Calculated properties

DFT-r2SCAN predicts that PdNiPt$_{4}$Cr$_{2}$ (I4/mmm, #139) has a density of 15.30 g/cm³, a mean distance to the nearest neighbour of 2.711 Å, a lattice constant a of 5.480 Å, a lattice constant c of 7.585 Å, a mean distance from Ni to its 12 nearest neighbours of 2.721 Å and a mean distance from Pd to its 12 nearest neighbours of 2.721 Å. DFT-HSE06 predicts that V4Co4SiGe3 (P-43m) (remark: without LO-TO splitting) has a highest zone-center phonon frequency of 395 cm-1. DFT-r2SCAN predicts that PdTa (P4/nmm, #129) has a density of states within about 0.2 eV of the Fermi level of 0.502 states/eV per atom, a mean Fermi velocity of 4.784 10⁵ m/s, a Drude plasma energy (mean over directions) of 4.940 eV, a Drude plasma energy (in the basal plane) of 5.448 eV, a Drude plasma energy (along c) of 3.724 eV and a resistivity times mean free path, ρλ (mean over directions) of 12.11 10⁻¹⁶ Ω m². TASK predicts that GaPt$_{2}$Zr$_{2}$Sb (I-42d, #122) (pressure: 1 GPa) has a calculated band gap of 1.40 eV. DFT-HSE06 gives PtSrSi$_{3}$ (I4mm, #107) an elastic constant C33 of 199.0 GPa, an elastic constant C44 of 71.61 GPa, a Poisson's ratio (Hill average) of 0.254, a longitudinal speed of sound in a polycrystal of 5.402 km/s, a transverse speed of sound in a polycrystal of 3.104 km/s and an elastic Debye temperature of 389.0 K. Experimentally, it has a Debye temperature of 343 K (polycrystal, calorimetric, low-temperature heat capacity). r2SCAN+rVV10 gives PtMoS$_{3}$Te (P3m1, #156) a density of 6.905 g/cm³, a mean distance to the nearest neighbour of 2.454 Å, a lattice constant a of 3.461 Å, a lattice constant c of 11.93 Å and a mean distance from the Mo site to its 3 nearest neighbours of 2.419 Å. vdW-DF3-opt2 gives Al$_{2}$Pt$_{2}$VTa (P-4m2, #115) (remark: without LO-TO splitting) a highest zone-center phonon frequency of 335 cm-1. MACE-MPA-0 (machine-learned potential) predicts that Mn$_{8}$N (Fm-3m, #225) has a lowest optical phonon at the zone centre (negative if imaginary) of 67.73 cm⁻¹. DFT-HSE06 predicts that TiSi2-type TiGe$_{2}$ (biaxial ε$_{∥}$ = +0.5%, (001) plane) has a calculated band gap of 0.00 eV. As measured, unstrained TiGe2 (Fddd) has a band gap of 0 eV (metallic, no gap). vdW-DF3-opt2 predicts that Ca2AuO2Br (R-3m) has a shear modulus (Hill average) of 22.32 GPa, a Young's modulus (Hill average) of 59.84 GPa, an elastic constant C11 of 99.43 GPa, an elastic constant C12 of 49.97 GPa and an elastic constant C13 of 37.76 GPa. DFT-r2SCAN gives Hf3Si2 (P4/mbm) (+1% biaxial strain in the (001) plane) a volume of 18.1 Å³/atom. DFT-PBEsol predicts that Pt$_{2}$YLa (Amm2, #38) has a density of states within about 0.2 eV of the Fermi level of 0.655 states/eV per atom and a mean Fermi velocity of 4.856 10⁵ m/s. PET-OMat-S (machine-learned potential) predicts that BiIrTi$_{6}$ (Pm-3, #200) (biaxial ε$_{∥}$ = +0.5%, (001) plane) (remark: without LO-TO splitting) has a highest zone-center phonon frequency of 314 cm-1. DFT-PBEsol predicts that Hg$_{3}$Mg$_{3}$S$_{4}$Se$_{2}$ (P4mm, #99) (remark: without LO-TO splitting) has a highest zone-center phonon frequency of 258 cm-1. OFR2 predicts that Pt$_{2}$Zr$_{4}$CN (P-3m1, #164) has a volume of 15.9 Å³/atom. DFT-r2SCAN predicts that InPdTi$_{4}$C$_{2}$ (P-6m2, #187) has a density of states within about 0.2 eV of the Fermi level of 0.682 states/eV per atom. DFT-r2SCAN predicts that ordered Pb$_{2}$GeS$_{1.5}$Se$_{1.5}$ (C2/m, #12) has a calculated smallest direct gap of 0.511 eV. MVS gives TiHf$_{3}$N (Pm-3m, #221) a density of states within about 0.2 eV of the Fermi level of 0.860 states/eV per atom. BLYP gives Be$_{3}$MgO$_{4}$ (P6$_{3}$mc, #186) (remark: doubtful: it includes the strain energy of another functional's geometry) an energy of mixing from BeO and MgO in the P63mc structure of 74.96 meV/atom. DD-r2SCANH predicts that Cd$_{2}$InTlF$_{4}$Cl$_{2}$ (I4mm, #107) (pressure: 2 GPa) has a calculated band gap of 3.69 eV. DFT-r2SCAN gives BeGeN2 (I-42d) (+1.6% biaxial strain in the (100) plane) a volume of 9.4 Å³/atom. PET-OMAD-S (machine-learned potential) predicts that Au$_{2}$Ta (P6/mmm, #191) (remark: without LO-TO splitting) has a highest zone-center phonon frequency of 185 cm-1. optB86b-vdW predicts that ordered Hg$_{0.25}$Cd$_{0.75}$S$_{0.5}$Se$_{0.5}$ (R3m, #160) has a volume of 27.4 Å³/atom. DFT-HSE06 predicts that Al$_{4}$CuIr$_{2}$ (R-3m, #166) (+2.25% [1-100]/[11-20] shear strain) has a calculated band gap of 0.00 eV. SevenNet-0 (machine-learned potential) predicts that Cd3Mg3S5Te (P3m1) has a bulk modulus of 48 GPa. DFT-HSE06 gives GaNi$_{2}$Pd (P4/mmm, #123) (biaxial ε$_{∥}$ = -1.6%, (110) plane) (remark: doubtful: it relaxed to a cell whose proportions differ from the given one's by over 8%; without LO-TO splitting) a highest zone-center phonon frequency of 258 cm-1. DFT-r2SCAN predicts that Ga$_{5}$RuY (P4/mmm, #123) has a lattice constant a of 4.281 Å, a lattice constant c of 6.878 Å, a density of 7.096 g/cm³ and a mean distance to the nearest neighbour of 2.659 Å. DFT-r2SCAN predicts that BeNa$_{2}$GeSe$_{2}$S$_{2}$ (C2, #5) has a density of 3.247 g/cm³, a mean distance to the nearest neighbour of 2.334 Å, a lattice constant a of 8.991 Å, a lattice constant b of 8.795 Å, a lattice constant c of 6.292 Å and a β of the conventional cell of 134.0 °. DFT-PBEsol predicts that TaBa$_{2}$S$_{2}$Se$_{2}$ (I4/mmm, #139) has a bulk modulus of 66 GPa. DFT-r2SCAN gives ZnMgHg$_{4}$SeTe$_{5}$ (Cm, #8) a volume of 32.8 Å³/atom. SevenNet-0 (machine-learned potential) predicts that ZnGe$_{2}$O$_{5}$ (C2/c, #15) has a shear modulus (Hill average) of 56.36 GPa, a Young's modulus (Hill average) of 149.7 GPa, a Poisson's ratio (Hill average) of 0.328, a longitudinal speed of sound in a polycrystal of 6.565 km/s, a transverse speed of sound in a polycrystal of 3.320 km/s and an elastic Debye temperature of 486.8 K. rVV10 predicts that alpha-O (C2/m, #12) (pressure: 1.5 GPa) has a volume of 14.6 Å³/atom.